Computed values

crystal & symmetry & case & experiment & functional & remark & result \\
\hline
In3GaP2As2 & P-4m2 & +3% shear strain between [100] and [001] & - & DFT-HSE06 & doubtful: the step to a band edge, which was taken from another method's bands, may not hold here & calculated electronic band gap 0.47 eV \\
Na3Cl2Br & P-6m2 & - & - & GW (G₀W₀@PBE) & - & calculated lowest direct band-gap energy E$_{dir}$ 6.467 eV \\
HfZrSi$_2$O$_8$ & #119 & -1.5% biaxial strain in the (001) plane & - & DFT (LDA) & - & strain perpendicular to the (001) plane 1.019 % \\
CdZnTe$_2$ & #115 & - & - & DFT-PBE & - & harmonic average of the effective mass of holes over crystal directions 0.174 m₀ \\
1T-PdTe$_2$ & - & at 1.5 GPa & - & DFT-PBE & - & in-plane ρλ product 12.44 10⁻¹⁶ Ω m²; c-axis resistivity–mean free path product 14.13 10⁻¹⁶ Ω m² \\
Sr$_2$ZrSnS$_6$ & #164 & - & - & MACE-MPA-0 (machine-learned potential) & - & enthalpy of formation -1.28 eV atom⁻¹ \\
In$_2$PAs & #216 & -2.4% biaxial strain in the (001) plane, other dimensions held & - & HSE06@PBE & - & calculated lowest direct band-gap energy E$_{dir}$ 1.049 eV \\
GaAl$_2$As$_3$ & #156 & -2.4% biaxial strain in the (0001) plane & - & DFT-r2SCAN & - & calculated electronic band gap 1.54 eV \\
GeBi$_2$Sb$_2$Te$_7$ & #164 & +1% biaxial strain in the (0001) plane & - & rev-vdW-DF2 & - & strain energy per atom 1.214 meV per atom; direction-averaged in-plane stress σ$_{ip}$ (positive for tension) 0.654 GPa \\
MgCdSe2 & Amm2 & - & - & PET-OMat-S (machine-learned potential) & - & relative energy E$_{rel}$ (reference: I$\bar{4}$2d ordering) 1.393 meV per atom \\
rutile SnO$_2$ & #136 & +3% biaxial strain in the (001) plane & - & DFT (LDA) & - & lowest zone-centre optic mode frequency (negative when imaginary) 130.0 1/cm \\
S & #154 & - & S (Fddd): bulk modulus 7.8 GPa (298 K) & DFT-r2SCAN & - & compression modulus 12 GPa \\
Sc$_4$AlN$_5$ & #12 & - & - & DFT-PBE & - & lowest zone-centre optic mode frequency (negative when imaginary) 190.0 1/cm; mean high-frequency relative permittivity 10.20; directionally averaged long-wavelength refractive index 3.193 \\
Ni$_2$AuSn & #63 & +2.4% biaxial strain in the (001) plane, other dimensions held & - & DFT-PBEsol & doubtful & strain energy per atom 16.78 meV per atom \\
SnZnTe$_2$ & - & 2D form & - & DFT-PBE & - & harmonic average of the effective mass of holes over crystal directions 0.186 m₀ \\
HfTiN$_2$ & #59 & - & - & DFT-PBE & - & lattice parameter a 3.125 Å; b-axis lattice constant 4.414 Å; lattice constant c 6.227 Å; crystallographic density D$_x$ 9.834 g/cm^3; average nearest-neighbor distance ⟨d$_{NN}$⟩ 2.170 Å; minimum distance from Hf to its nearest neighbors 2.190 Å \\
Mo & #229 & - & volume 15.58 Å³/atom (diffraction) & DFT-PBEsol & - & volume per atom 15.4 Å3/atom \\
RbNaSe & #216 & - & - & SCAN & - & calculated lowest direct band-gap energy E$_{dir}$ 2.370 eV \\
AlHf$_2$VO$_8$ & #82 & - & - & DFT-r2SCAN & - & harmonic average of the effective mass of holes over crystal directions 3.020 m₀ \\
RhCo & #187 & - & - & DFT-PBE & - & lattice parameter a 2.657 Å; lattice constant c 4.195 Å; crystallographic density D$_x$ 10.48 g/cm^3; average nearest-neighbor distance ⟨d$_{NN}$⟩ 2.599 Å; shortest Rh–X distance (X any atom) 2.599 Å \\
GeSiN$_2$O & #8 & -1.6% biaxial strain in the (100) plane & - & DFT-PBE & - & volume per atom 12.9 Å3/atom \\
In2AlP3 & P3m1 & - & - & PBEsol+D3(BJ) & - & calculated electronic band gap 1.11 eV \\
SnSiSSe$_3$ & - & 2D form & - & DFT-r2SCAN & without LO-TO splitting & highest-frequency Γ mode without LO–TO splitting 420 1/cm \\
rhombohedral perovskite LaAlO$_3$ & - & -0.8% biaxial strain in the (0001) plane & - & PET-OMat-S (machine-learned potential) & - & strain energy per atom 1.857 meV per atom; direction-averaged in-plane stress σ$_{ip}$ (positive for tension) -3.383 GPa \\